Relaxed structures from a DFT study of interstitial Si in HfO2 (P21/c)

They can include metastable forms and reference structures, such as a clean host or a free molecule. Learned potentials proposed many of the starting structures, and made any amorphous part.

A periodic cell (Hf24O48Si, charge -2), relaxed in r2SCAN with forces of up to 0.29 eV/Å left:
73
Lattice="5.9776 -5.1817 -5.2301 5.9776 5.1817 -5.2301 3.3847 0 10.4407" pbc="T T T"
O 8.471 0.907 -7.062
Hf 10.158 -0.263 -6.73
Hf 7.332 -2.848 -6.354
O 9.179 -2.026 -6.293
Hf 7.302 2.414 -6.29
O 10.846 1.301 -5.338
O 11.561 -1.346 -5.207
O 6.177 4.017 -5.166
O 6.254 -1.277 -5.127
O 8.098 -3.555 -4.54
Hf 9.859 -2.468 -4.261
Si 9.194 -0.05 -4.285
O 7.755 2.173 -4.287
Hf 9.716 2.855 -4.086
Hf 6.828 0.218 -3.702
Hf 11.904 0.181 -3.688
O 8.375 -1.356 -3.266
O 5.328 -3.837 -2.722
O 5.266 1.368 -2.71
O 10.562 1.559 -2.596
O 5.833 3.863 -2.553
O 11.005 -1.36 -2.466
O 5.76 -1.323 -2.477
O 7.638 -4.283 -1.821
O 2.453 0.74 -1.81
O 7.619 0.809 -1.828
O 12.749 0.863 -1.788
Hf 9.364 -0.196 -1.631
Hf 14.435 -0.206 -1.566
Hf 4.223 -0.233 -1.525
Hf 6.47 -2.797 -1.061
Hf 6.479 2.38 -1.146
O 8.243 3.415 -0.882
O 3.083 -1.759 -0.818
O 8.152 -1.68 -0.742
O 4.94 1.191 -0.132
O 10.008 1.243 -0.101
O 5.353 -1.272 0.15
O 10.506 -1.275 0.109
O 7.195 -3.483 0.8
O 7.223 1.696 0.773
O 12.32 1.742 0.815
Hf 8.904 -2.365 1.065
Hf 8.903 2.796 1.069
Hf 0.893 0.239 1.512
Hf 6.041 0.203 1.53
Hf 11.121 0.226 1.499
O 7.741 -0.887 1.83
O 12.854 -0.836 1.756
O 2.688 -0.737 1.792
O 7.73 4.298 1.784
O 9.567 -3.847 2.477
O 9.537 1.331 2.486
O 4.493 1.354 2.488
O 10.071 -1.33 2.71
O 10.047 3.832 2.702
O 4.961 -1.231 2.762
O 6.79 0.873 3.42
Hf 3.376 -0.181 3.696
Hf 8.51 -0.213 3.695
Hf 5.602 2.377 4.142
Hf 5.612 -2.758 4.176
O 7.337 -1.706 4.419
O 7.323 3.437 4.402
O 9.106 -3.892 5.093
O 9.103 1.244 5.097
O 4.023 1.259 5.104
O 4.512 -1.252 5.349
O 6.331 1.734 6.056
Hf 8.072 -2.383 6.309
Hf 8.063 2.837 6.306
Hf 5.165 0.206 6.737
O 6.889 -0.862 6.992

A periodic cell (Hf24O48Si, charge -1, atomic moments summing to 0.7 μB), relaxed in r2SCAN with forces of up to 0.41 eV/Å left:
73
Lattice="5.9776 -5.1817 -5.2301 5.9776 5.1817 -5.2301 3.3847 0 10.4407" pbc="T T T"
O 8.502 0.922 -7.053
Hf 10.213 -0.241 -6.752
Hf 7.333 -2.84 -6.332
Hf 7.314 2.416 -6.28
O 9.149 -1.941 -6.199
O 10.887 1.33 -5.377
O 11.57 -1.345 -5.205
O 6.184 4.003 -5.163
O 6.219 -1.28 -5.115
O 8.102 -3.528 -4.508
Si 9.089 -0.062 -4.369
O 7.825 2.152 -4.277
Hf 9.89 -2.474 -4.229
Hf 6.76 0.203 -3.685
Hf 11.915 0.18 -3.729
O 8.4 -1.288 -3.283
O 5.333 -3.845 -2.741
O 5.26 1.381 -2.702
O 10.457 1.455 -2.675
O 5.845 3.862 -2.554
O 5.753 -1.331 -2.479
O 10.934 -1.341 -2.478
O 7.639 -4.29 -1.814
O 2.473 0.787 -1.815
O 7.629 0.791 -1.836
O 12.72 0.859 -1.823
Hf 14.434 -0.204 -1.569
Hf 4.223 -0.216 -1.521
Hf 9.355 -0.241 -1.502
Hf 6.466 -2.801 -1.08
Hf 6.502 2.374 -1.147
O 8.253 3.412 -0.881
O 3.081 -1.728 -0.817
O 8.158 -1.695 -0.735
O 4.942 1.212 -0.125
O 10.001 1.23 -0.112
O 10.488 -1.268 0.121
O 5.375 -1.247 0.134
O 7.196 -3.485 0.805
O 7.239 1.687 0.767
O 12.303 1.725 0.79
Hf 8.905 -2.391 1.095
Hf 3.765 -2.282 1.123
Hf 8.913 2.805 1.076
Hf 0.907 0.239 1.504
Hf 6.061 0.203 1.526
Hf 11.129 0.225 1.528
O 7.754 -0.889 1.83
O 12.857 -0.846 1.782
O 2.707 -0.715 1.787
O 7.723 4.291 1.784
O 9.562 -3.856 2.483
O 4.513 1.34 2.498
O 9.553 1.33 2.493
O 4.961 -1.283 2.745
O 10.075 -1.336 2.729
O 10.047 3.84 2.709
O 6.797 0.874 3.422
Hf 3.381 -0.185 3.699
Hf 8.505 -0.223 3.704
Hf 5.591 -2.793 4.137
Hf 5.609 2.37 4.143
O 7.312 -1.725 4.405
O 7.304 3.459 4.406
O 9.113 -3.9 5.087
O 4.025 1.261 5.106
O 9.109 1.251 5.106
O 4.518 -1.258 5.346
O 6.332 1.735 6.041
Hf 8.043 -2.395 6.298
Hf 8.062 2.842 6.299
Hf 5.167 0.206 6.738
O 6.889 -0.858 6.995

A periodic cell (Hf48O96Si, charge -2), relaxed in r2SCAN:
145
Lattice="-4.249 10.3634 -5.2171 -4.249 -10.3634 -5.2171 -6.8419 0 10.4537" pbc="T T T"
Hf -7.598 0.212 -8.921
O -8.699 -1.342 -7.703
O -6.844 0.905 -7.055
O -6.873 -4.316 -7.019
Hf -10.256 -0.22 -6.741
Hf -8.036 -2.811 -6.303
Hf -8.015 2.406 -6.313
O -6.343 -1.711 -6.031
O -6.349 3.521 -5.95
O -9.595 1.265 -5.355
O -4.512 -9.111 -5.327
O -4.529 -3.941 -5.337
O -4.502 1.305 -5.35
O -4.508 6.439 -5.311
O -9.135 -1.257 -5.102
O -7.3 -3.45 -4.408
O -7.285 1.712 -4.431
O -7.306 6.909 -4.408
Hf -5.596 -7.554 -4.135
Hf -10.718 -2.402 -4.141
Hf -5.57 -2.355 -4.139
Hf -5.573 2.847 -4.149
Hf -5.579 7.971 -4.136
Hf -8.476 -4.958 -3.69
Hf -3.46 -4.968 -3.689
Hf -8.465 0.218 -3.711
Hf -3.373 0.258 -3.696
Hf -8.489 5.39 -3.675
Hf -3.368 5.399 -3.709
O -6.769 -6.039 -3.418
O -11.867 -0.891 -3.431
O -6.752 -0.88 -3.415
O -6.766 4.318 -3.392
O -4.914 -9.022 -2.741
O -10.048 -3.851 -2.721
O -4.999 -3.788 -2.684
O -10.029 1.317 -2.747
O -4.933 1.353 -2.726
O -4.936 6.516 -2.72
O -4.513 -6.5 -2.482
O -9.555 -1.347 -2.489
O -4.425 -1.304 -2.491
O -9.547 3.831 -2.522
O -4.443 3.861 -2.492
O -2.677 -4.352 -1.795
O -7.75 -4.316 -1.796
O -12.854 0.784 -1.832
O -7.706 0.847 -1.83
O -2.638 0.888 -1.783
O -7.727 6.043 -1.792
Hf -6.033 -5.389 -1.508
Hf -11.114 -0.236 -1.542
Hf -6.007 -0.223 -1.522
Hf -6.014 4.961 -1.519
Hf -8.907 -2.807 -1.072
Hf -3.8 -2.805 -1.087
Hf -8.879 2.373 -1.113
Hf -3.811 2.384 -1.079
Hf -8.917 7.53 -1.056
O -12.163 3.166 -1.016
O -7.198 -6.899 -0.798
O -12.257 -1.731 -0.786
O -7.18 -1.723 -0.794
O -2.067 -1.732 -0.833
O -7.129 3.411 -0.827
O -2.096 3.468 -0.807
O -7.192 8.635 -0.812
O -10.462 -3.934 -0.097
O -5.367 -3.931 -0.092
O -10.4 1.179 -0.134
O -5.348 1.236 -0.11
O -5.36 6.435 -0.114
O -9.979 -6.439 0.128
O -4.886 -6.433 0.115
O -9.962 -1.295 0.147
O -4.868 -1.27 0.129
O -9.787 3.828 0.062
O -4.873 3.93 0.128
O -13.206 1.552 0.69
O -8.158 -8.642 0.81
O -13.264 -3.466 0.834
O -8.143 -3.465 0.801
O -8.118 1.669 0.797
O -3.061 1.729 0.818
O -8.168 6.868 0.806
Hf -11.473 2.684 0.998
Si -12.189 5.111 0.985
Hf -6.451 -7.548 1.097
Hf -11.541 -2.387 1.122
Hf -6.426 -2.396 1.103
Hf -6.458 2.813 1.098
Hf -9.334 -4.951 1.538
Hf -9.292 0.185 1.533
Hf -4.222 0.214 1.532
Hf -9.445 5.357 1.565
O -7.626 -6.037 1.798
O -12.737 -0.91 1.844
O -7.596 -0.9 1.832
O -2.498 -0.86 1.791
O -7.633 4.289 1.816
O -12.984 3.787 1.967
O -10.924 -3.852 2.513
O -5.787 -3.852 2.521
O -10.864 1.285 2.487
O -5.787 1.332 2.504
O -10.775 6.732 2.63
O -10.403 -6.494 2.741
O -5.29 -1.335 2.744
O -5.301 3.842 2.727
O -10.409 -1.342 2.753
O -10.36 3.8 2.777
O -8.591 -4.254 3.397
O -8.569 0.862 3.43
O -3.476 0.871 3.42
O -8.583 6.033 3.456
Hf -12.008 4.994 3.612
Hf -11.989 -5.406 3.707
Hf -11.986 -0.202 3.703
Hf -6.855 -0.22 3.717
Hf -6.895 4.966 3.689
Hf -6.932 -5.452 3.753
Hf -9.748 -8.034 4.112
Hf -9.761 2.375 4.15
Hf -4.661 2.378 4.143
Hf -9.763 -2.775 4.185
Hf -9.75 7.594 4.183
O -8.036 -1.714 4.429
O -8.028 3.443 4.429
O -6.247 -3.874 5.135
O -6.222 1.258 5.116
O -10.878 -6.473 5.334
O -10.925 -1.162 5.325
O -5.754 -1.254 5.358
O -10.822 3.93 5.357
O -10.854 9.104 5.363
O -9.032 1.755 6.057
O -9.307 -3.023 6.179
Hf -7.3 2.828 6.316
Hf -7.369 -2.303 6.372
Hf -5.092 0.207 6.748
O -8.433 -0.713 7.023
O -8.476 4.32 7.034
O -6.642 1.384 7.733
O -6.184 -1.231 7.979
Hf -7.752 -0.184 8.945

A periodic cell (Hf48O96Si, charge -1, atomic moments summing to 0.7 μB), relaxed in r2SCAN with forces of up to 0.11 eV/Å left:
145
Lattice="-4.249 10.3634 -5.2171 -4.249 -10.3634 -5.2171 -6.8419 0 10.4537" pbc="T T T"
Hf -7.588 0.219 -8.925
O -8.686 -1.331 -7.713
O -6.86 -4.311 -7.024
O -6.843 0.901 -7.043
Hf -10.247 -0.211 -6.746
Hf -8.027 -2.8 -6.306
Hf -8.027 2.386 -6.303
O -6.325 -1.706 -6.037
O -6.344 3.5 -5.956
O -4.493 1.302 -5.351
O -4.494 -9.106 -5.332
O -4.513 -3.931 -5.329
O -9.595 1.264 -5.346
O -4.496 6.432 -5.336
O -9.116 -1.253 -5.106
O -7.291 -3.444 -4.412
O -7.288 1.72 -4.415
O -7.283 6.91 -4.43
Hf -5.592 -7.562 -4.135
Hf -10.698 -2.39 -4.142
Hf -5.567 -2.344 -4.144
Hf -5.572 2.822 -4.126
Hf -5.566 7.989 -4.145
Hf -8.468 -4.954 -3.697
Hf -3.515 -4.978 -3.673
Hf -8.459 0.211 -3.705
Hf -3.359 0.256 -3.705
Hf -8.463 5.398 -3.694
Hf -3.348 5.407 -3.701
O -6.756 -6.036 -3.42
O -11.852 -0.877 -3.431
O -6.738 -0.868 -3.422
O -6.742 4.323 -3.405
O -4.909 -9.024 -2.735
O -10.041 -3.844 -2.724
O -4.996 -3.781 -2.686
O -10.022 1.324 -2.739
O -4.921 1.347 -2.726
O -4.917 6.525 -2.732
O -4.505 -6.51 -2.473
O -9.542 -1.342 -2.496
O -4.406 -1.304 -2.511
O -9.526 3.836 -2.525
O -4.429 3.857 -2.495
O -2.642 -4.365 -1.818
O -7.745 -4.319 -1.797
O -12.838 0.811 -1.822
O -7.696 0.839 -1.823
O -2.624 0.884 -1.788
O -7.71 6.051 -1.807
Hf -6.032 -5.388 -1.503
Hf -11.111 -0.239 -1.538
Hf -5.989 -0.226 -1.527
Hf -5.998 4.969 -1.524
Hf -8.899 -2.806 -1.078
Hf -3.769 -2.805 -1.109
Hf -8.856 2.365 -1.119
Hf -3.798 2.384 -1.082
Hf -8.884 7.553 -1.082
O -12.178 3.242 -0.947
O -7.189 -6.898 -0.797
O -12.269 -1.734 -0.801
O -7.167 -1.729 -0.807
O -2.042 -1.729 -0.849
O -7.117 3.418 -0.837
O -2.082 3.464 -0.811
O -7.168 8.647 -0.812
O -10.464 -3.928 -0.107
O -5.344 -3.924 -0.108
O -10.399 1.192 -0.131
O -5.342 1.241 -0.114
O -5.347 6.441 -0.121
O -9.976 -6.429 0.124
O -4.875 -6.433 0.114
O -9.964 -1.284 0.131
O -4.851 -1.27 0.107
O -9.771 3.835 0.051
O -4.86 3.932 0.124
O -13.201 1.596 0.72
O -8.148 -8.635 0.807
O -13.267 -3.459 0.816
O -8.141 -3.462 0.801
O -8.115 1.683 0.794
O -3.051 1.726 0.81
O -8.152 6.882 0.802
Hf -11.439 2.685 1.016
Hf -6.435 -7.545 1.096
Hf -11.541 -2.383 1.105
Hf -6.419 -2.39 1.085
Hf -6.442 2.815 1.088
Hf -9.325 -4.95 1.541
Hf -9.285 0.186 1.53
Hf -4.215 0.212 1.521
Hf -9.407 5.368 1.514
O -7.61 -6.037 1.806
O -12.724 -0.892 1.828
O -7.582 -0.885 1.813
O -2.487 -0.861 1.785
O -7.629 4.299 1.803
O -12.95 3.859 1.954
O -5.77 -3.852 2.496
O -10.906 -3.848 2.511
O -10.847 1.305 2.499
O -5.773 1.338 2.494
O -10.863 6.646 2.557
O -10.398 -6.497 2.744
O -10.399 -1.337 2.742
O -5.278 -1.334 2.723
O -5.302 3.85 2.727
O -10.407 3.836 2.757
O -8.568 -4.258 3.41
O -8.557 0.873 3.425
O -3.469 0.874 3.412
O -8.601 6.043 3.416
Hf -11.979 -5.401 3.71
Hf -6.866 -5.424 3.716
Hf -11.979 -0.201 3.695
Hf -6.839 -0.205 3.699
Hf -11.994 4.955 3.725
Hf -6.884 4.974 3.681
Hf -9.74 -8.021 4.124
Hf -9.745 2.376 4.144
Hf -4.652 2.383 4.136
Hf -9.752 7.574 4.143
Hf -9.751 -2.767 4.18
O -8.021 -1.7 4.409
O -8.034 3.467 4.421
O -6.194 -3.846 5.089
O -6.217 1.277 5.108
O -10.876 -6.468 5.343
O -10.9 -1.17 5.316
O -5.723 -1.222 5.334
O -10.843 3.935 5.351
O -10.841 9.108 5.352
O -9.03 1.77 6.047
Si -8.021 -5.258 6.111
O -9.236 -3.032 6.175
Hf -7.338 -2.264 6.343
Hf -7.289 2.829 6.313
Hf -5.072 0.226 6.742
O -8.405 -0.688 7.008
O -8.468 4.324 7.034
O -6.63 1.374 7.728
O -6.162 -1.274 7.963
Hf -7.732 -0.178 8.935

A periodic cell (Hf24O48Si, charge -1, net moment 1 μB), relaxed in HSE06 with forces of up to 0.10 eV/Å left:
73
Lattice="5.9776 -5.1817 -5.2301 5.9776 5.1817 -5.2301 3.3847 0 10.4407" pbc="T T T"
O 8.507 0.916 -7.047
Hf 10.222 -0.242 -6.752
Hf 7.336 -2.836 -6.333
Hf 7.314 2.412 -6.277
O 9.161 -1.943 -6.204
O 10.887 1.324 -5.375
O 11.566 -1.345 -5.204
O 6.182 4.003 -5.164
O 6.218 -1.277 -5.115
O 8.109 -3.529 -4.515
Si 9.083 -0.062 -4.359
O 7.815 2.154 -4.271
Hf 9.895 -2.479 -4.23
Hf 6.746 0.207 -3.682
Hf 11.915 0.181 -3.729
O 8.4 -1.292 -3.291
O 5.336 -3.844 -2.74
O 5.255 1.387 -2.697
O 10.459 1.455 -2.676
O 5.846 3.863 -2.555
O 5.749 -1.33 -2.48
O 10.933 -1.34 -2.482
O 7.642 -4.286 -1.818
O 2.47 0.785 -1.816
O 7.626 0.789 -1.84
O 12.72 0.861 -1.828
Hf 14.435 -0.2 -1.57
Hf 4.221 -0.216 -1.519
Hf 9.354 -0.238 -1.509
Hf 6.467 -2.798 -1.081
Hf 6.505 2.375 -1.147
O 8.255 3.409 -0.882
O 3.08 -1.731 -0.817
O 8.158 -1.688 -0.734
O 4.949 1.209 -0.123
O 10.001 1.229 -0.11
O 5.369 -1.252 0.134
O 10.488 -1.267 0.117
O 7.197 -3.488 0.802
O 7.24 1.685 0.765
O 12.303 1.724 0.789
Hf 8.906 -2.39 1.091
Hf 3.759 -2.291 1.123
Hf 8.914 2.802 1.077
Hf 0.91 0.24 1.503
Hf 6.062 0.198 1.527
Hf 11.128 0.225 1.529
O 7.753 -0.893 1.835
O 12.859 -0.842 1.785
O 2.71 -0.714 1.787
O 7.722 4.294 1.783
O 9.566 -3.854 2.485
O 4.515 1.341 2.5
O 9.556 1.329 2.496
O 4.957 -1.284 2.743
O 10.073 -1.335 2.726
O 10.045 3.838 2.709
O 6.796 0.875 3.42
Hf 3.382 -0.184 3.7
Hf 8.503 -0.222 3.704
Hf 5.59 -2.792 4.137
Hf 5.608 2.372 4.143
O 7.31 -1.724 4.406
O 7.303 3.461 4.407
O 9.117 -3.899 5.089
O 4.028 1.261 5.108
O 9.108 1.252 5.11
O 4.514 -1.259 5.345
O 6.331 1.737 6.042
Hf 8.043 -2.395 6.296
Hf 8.059 2.845 6.299
Hf 5.167 0.204 6.737
O 6.89 -0.857 6.997

A periodic cell (Hf24O48Si, charge -2), relaxed in HSE06 with forces of up to 0.30 eV/Å left:
73
Lattice="5.9776 -5.1817 -5.2301 5.9776 5.1817 -5.2301 3.3847 0 10.4407" pbc="T T T"
O 8.474 0.904 -7.061
Hf 10.163 -0.262 -6.737
Hf 7.335 -2.843 -6.353
O 9.19 -2.026 -6.296
Hf 7.304 2.412 -6.289
O 10.849 1.298 -5.34
O 11.555 -1.345 -5.204
O 6.177 4.016 -5.168
O 6.254 -1.272 -5.126
O 8.102 -3.555 -4.543
Hf 9.862 -2.475 -4.26
Si 9.194 -0.035 -4.277
O 7.75 2.17 -4.281
Hf 9.711 2.849 -4.089
Hf 6.812 0.226 -3.695
Hf 11.905 0.183 -3.69
O 8.381 -1.344 -3.273
O 5.333 -3.835 -2.723
O 5.26 1.373 -2.704
O 10.559 1.554 -2.602
O 5.833 3.863 -2.555
O 11.002 -1.359 -2.465
O 5.757 -1.324 -2.479
O 7.64 -4.279 -1.826
O 2.449 0.74 -1.809
O 7.616 0.808 -1.827
O 12.747 0.863 -1.792
Hf 9.36 -0.194 -1.628
Hf 14.434 -0.203 -1.568
Hf 4.222 -0.231 -1.524
Hf 6.472 -2.795 -1.063
Hf 6.479 2.381 -1.146
O 8.244 3.413 -0.884
O 3.084 -1.761 -0.817
O 8.152 -1.676 -0.74
O 4.945 1.189 -0.128
O 10.008 1.241 -0.102
O 5.349 -1.277 0.149
O 10.504 -1.274 0.104
O 7.197 -3.486 0.796
O 7.223 1.693 0.771
O 12.32 1.74 0.814
Hf 8.905 -2.366 1.064
Hf 8.903 2.793 1.068
Hf 0.894 0.239 1.511
Hf 6.042 0.197 1.531
Hf 11.122 0.225 1.498
O 7.74 -0.892 1.834
O 12.856 -0.834 1.756
O 2.69 -0.738 1.792
O 7.728 4.297 1.784
O 9.569 -3.846 2.48
O 9.54 1.329 2.486
O 4.497 1.354 2.491
O 10.07 -1.329 2.708
O 10.045 3.831 2.702
O 4.955 -1.236 2.76
O 6.79 0.873 3.419
Hf 3.376 -0.179 3.697
Hf 8.51 -0.214 3.694
Hf 5.604 2.375 4.146
Hf 5.612 -2.758 4.177
O 7.336 -1.706 4.42
O 7.323 3.438 4.403
O 9.111 -3.892 5.094
O 9.103 1.246 5.097
O 4.025 1.259 5.106
O 4.508 -1.252 5.348
O 6.331 1.733 6.058
Hf 8.072 -2.382 6.307
Hf 8.061 2.837 6.307
Hf 5.165 0.204 6.738
O 6.888 -0.863 6.996

A periodic cell (Hf24O48Si, charge -1, net moment 1 μB), relaxed in DD-RSH-CAM with forces of up to 0.17 eV/Å left:
73
Lattice="5.9776 -5.1817 -5.2301 5.9776 5.1817 -5.2301 3.3847 0 10.4407" pbc="T T T"
O 8.516 0.925 -7.059
Hf 10.22 -0.24 -6.755
Hf 7.338 -2.834 -6.332
Hf 7.32 2.414 -6.276
O 9.155 -1.935 -6.189
O 10.898 1.322 -5.379
O 11.558 -1.354 -5.2
O 6.173 4 -5.16
O 6.203 -1.279 -5.111
O 8.113 -3.538 -4.523
Si 9.077 -0.064 -4.355
O 7.824 2.152 -4.284
Hf 9.89 -2.487 -4.228
Hf 6.739 0.205 -3.68
Hf 11.921 0.179 -3.729
O 8.406 -1.286 -3.294
O 5.346 -3.846 -2.746
O 5.262 1.388 -2.698
O 10.474 1.457 -2.681
O 5.837 3.864 -2.553
O 5.74 -1.329 -2.478
O 10.925 -1.337 -2.476
O 7.648 -4.276 -1.83
O 2.477 0.798 -1.829
O 7.626 0.796 -1.849
O 12.73 0.871 -1.842
Hf 14.433 -0.2 -1.569
Hf 4.218 -0.213 -1.519
Hf 9.348 -0.235 -1.509
Hf 6.469 -2.797 -1.082
Hf 6.506 2.378 -1.141
O 8.248 3.42 -0.867
O 3.076 -1.717 -0.806
O 8.152 -1.68 -0.726
O 4.954 1.21 -0.123
O 10.009 1.23 -0.114
O 5.362 -1.252 0.138
O 10.478 -1.269 0.121
O 7.206 -3.498 0.786
O 7.247 1.674 0.756
O 12.309 1.711 0.774
Hf 8.904 -2.392 1.09
Hf 3.759 -2.288 1.123
Hf 8.911 2.799 1.078
Hf 0.913 0.236 1.504
Hf 6.067 0.195 1.528
Hf 11.131 0.223 1.53
O 7.747 -0.904 1.846
O 12.852 -0.853 1.798
O 2.703 -0.724 1.802
O 7.717 4.283 1.796
O 9.575 -3.855 2.481
O 4.525 1.338 2.497
O 9.566 1.326 2.492
O 4.948 -1.279 2.747
O 10.063 -1.333 2.73
O 10.037 3.84 2.714
O 6.804 0.886 3.406
Hf 3.379 -0.182 3.702
Hf 8.499 -0.221 3.703
Hf 5.592 -2.792 4.134
Hf 5.612 2.375 4.143
O 7.301 -1.714 4.418
O 7.296 3.473 4.42
O 9.127 -3.898 5.086
O 4.038 1.262 5.104
O 9.115 1.254 5.107
O 4.505 -1.262 5.349
O 6.338 1.726 6.028
Hf 8.037 -2.398 6.294
Hf 8.055 2.843 6.298
Hf 5.17 0.201 6.737
O 6.882 -0.869 7.01

A periodic cell (Hf24O48Si, charge -2), relaxed in DD-RSH-CAM with forces of up to 0.14 eV/Å left:
73
Lattice="5.9776 -5.1817 -5.2301 5.9776 5.1817 -5.2301 3.3847 0 10.4407" pbc="T T T"
O 8.482 0.914 -7.074
Hf 10.158 -0.263 -6.732
Hf 7.338 -2.843 -6.353
O 9.188 -2.028 -6.289
Hf 7.307 2.414 -6.289
O 10.858 1.295 -5.342
O 11.551 -1.357 -5.2
O 6.168 4.014 -5.163
O 6.238 -1.274 -5.122
O 8.106 -3.559 -4.549
Hf 9.858 -2.475 -4.261
Si 9.19 -0.044 -4.276
O 7.75 2.175 -4.29
Hf 9.71 2.848 -4.087
Hf 6.813 0.225 -3.701
Hf 11.908 0.18 -3.689
O 8.389 -1.334 -3.274
O 5.343 -3.837 -2.729
O 5.271 1.371 -2.709
O 10.574 1.557 -2.606
O 5.823 3.865 -2.552
O 10.994 -1.354 -2.457
O 5.748 -1.321 -2.478
O 7.646 -4.269 -1.838
O 2.456 0.749 -1.82
O 7.613 0.814 -1.836
O 12.758 0.873 -1.805
Hf 9.354 -0.193 -1.625
Hf 14.434 -0.203 -1.567
Hf 4.219 -0.229 -1.522
Hf 6.47 -2.795 -1.064
Hf 6.482 2.384 -1.141
O 8.239 3.422 -0.871
O 3.079 -1.749 -0.806
O 8.145 -1.67 -0.732
O 4.951 1.191 -0.129
O 10.017 1.242 -0.104
O 10.494 -1.278 0.112
O 5.341 -1.277 0.153
O 7.205 -3.497 0.781
O 7.231 1.683 0.761
O 12.326 1.728 0.798
Hf 8.902 -2.369 1.063
Hf 8.9 2.791 1.069
Hf 0.899 0.236 1.512
Hf 6.045 0.195 1.531
Hf 11.125 0.224 1.5
O 7.733 -0.905 1.847
O 12.849 -0.843 1.77
O 2.684 -0.746 1.805
O 7.724 4.288 1.797
O 9.579 -3.849 2.476
O 9.549 1.326 2.482
O 4.506 1.354 2.486
O 10.059 -1.328 2.713
O 10.037 3.832 2.706
O 4.947 -1.23 2.764
O 6.796 0.883 3.406
Hf 3.374 -0.177 3.697
Hf 8.505 -0.213 3.693
Hf 5.607 2.38 4.143
Hf 5.613 -2.758 4.173
O 7.327 -1.695 4.432
O 7.315 3.449 4.417
O 9.122 -3.891 5.092
O 9.109 1.249 5.094
O 4.035 1.26 5.102
O 4.501 -1.255 5.352
O 6.338 1.723 6.043
Hf 8.067 -2.387 6.305
Hf 8.057 2.839 6.306
Hf 5.168 0.201 6.738
O 6.882 -0.874 7.009
